formula  space group  system  functional  remark  maximum zone-center phonon frequency (no LO-TO splitting) [cm-1]  experiment
IrMnCoSi  F-43m  -  MACE-MPA-0 (machine-learned potential)  without LO-TO splitting  291  -
InP  -  +1% uniaxial strain along [111]  Vashishta (force field)  without LO-TO splitting  318  unstrained InP (zinc blende (B3), F-43m): highest zone-centre phonon 306.9 cm⁻¹ (confocal micro-Raman)